Ca<sub>2</sub>SnS<sub>2</sub>O<sub>2</sub> [No. 55]; LDA; hole mass (harmonic mean over directions) 1.147 m_e
AuSnBi<sub>2</sub> [No. 59]; PBEsol; density of states within about 0.2 eV of the Fermi level 0.470 states/eV per atom
AuNi<sub>3</sub>In [No. 12]; PBEsol; volume 13.6 Å³ per atom
Na<sub>2</sub>Li<sub>2</sub>PbSb<sub>2</sub>, thin (10-11)-oriented layer, about 8 Å thick (on the ordered crystal's own axes), with Ag for the outermost Li; r²SCAN; electron affinity 3.45 eV
Sc<sub>6</sub>SiTe<sub>5</sub> [No. 12]; r²SCAN; density of states within about 0.4 eV of the Fermi level 0.518 states/eV per atom
zircon scandium orthovanadate, Pt-for-Sc substitution (Pt<sub>Sc</sub>), 1 in 6; LDA (remark: doubtful: it includes the strain energy of another functional's geometry); substitution energy 10.88 eV
Ba<sub>2</sub>CaS<sub>3</sub> [No. 71], (100) facet, 4.3 Å film; PBEsol; calculated band gap 2.37 eV
hafnium(IV) selenide (HfSe<sub>2</sub>) [No. 166], 2D sheet, 4 layers; HSE12; calculated band gap 1.36 eV; vs observed: bulk HfSe2 (1T octahedral layered, P-3m1): band gap = 1.13 eV
In<sub>4</sub>AlP<sub>3</sub>As<sub>2</sub> [No. 119]; PBEsol (remark: doubtful: it relaxed to a cell whose proportions differ from the given one's by over 8%); calculated band gap 0.57 eV
MgSO4 [I-4], (100) surface, 13.1 Å film; PBEsol; electron affinity 3.29 eV
RhPt<sub>2</sub>B [No. 59], (100) facet, 8.3 Å film; WC (remark: doubtful: the cells may differ in a second way, such as a distortion that only some of them made, so their differences needn't come from the stated change); density of states within about 0.2 eV of the Fermi level 0.813 states/eV per atom
delafossite copper aluminum dioxide [No. 166], (11-20) facet, 10.0 Å film; r²SCAN; surface energy 1.55 J/m²
WMoPd<sub>4</sub> [No. 123], (101) facet, 10.6 Å film; HSE06; work function 4.53 eV
Ti<sub>3</sub>ZnN [No. 194], (10-10) facet, 9.8 Å film; PET-OMAD-S (machine-learned potential); surface energy 1.74 J/m²
SrCaGe [No. 129], (100) facet, 7.3 Å film; LAK (remark: doubtful: it includes the strain energy of another functional's geometry); surface energy 0.71 J/m²
Co3Pt2Pd2Ni [P-4m2], In substituting for Pd, 1 in 8; PBEsol; density of states within about 0.4 eV of the Fermi level 1.238 states/eV per atom; spin polarisation near the Fermi level -60.00 %; net spin moment of the cell 29.72 μB; largest spin moment on one atom 1.910 μB
Ti3RuZn2, (101) film, about 9 Å thick ({310} on the underlying cubic axes), with Nb for the outermost Ti; r²SCAN; magnetic moment 0.12 μB per atom
YRu2GeSi [I4mm], (100) surface, 4.2 Å film; PET-OMat-S (machine-learned potential); surface energy 1.93 J/m²
Al<sub>6</sub>P<sub>3</sub>AsSb<sub>2</sub> [No. 156], neutral P on the Al site (P<sub>Al</sub>) (site 1 of 6), 48-atom cell, from the pure elements; PBEsol; formation energy 1.23 eV
Cu3Au-type TiPt<sub>3</sub>, Zr-for-Ti substitution (Zr<sub>Ti</sub>), 25% Zr; LDA; density of states within about 0.4 eV of the Fermi level 0.649 states/eV per atom
ZrHgS<sub>2</sub> [No. 15], (100) facet, 15.5 Å film; LDA; work function 5.37 eV
francium astatide (FrAt) [No. 221], neutral At-site vacancy (V<sub>At</sub>), 32-atom cell; HSE06; largest spin moment on one atom 0.005 μB
SrAu6Ga4 [P-6m2]; LDA; density of states within about 0.4 eV of the Fermi level 0.332 states/eV per atom
MgGdAg [No. 189], (10-10) facet, 13.2 Å film; HSE06 (remark: not the ground state; doubtful: the result may have an error that comes from the set-up or the analysis); largest spin moment on one atom 7.511 μB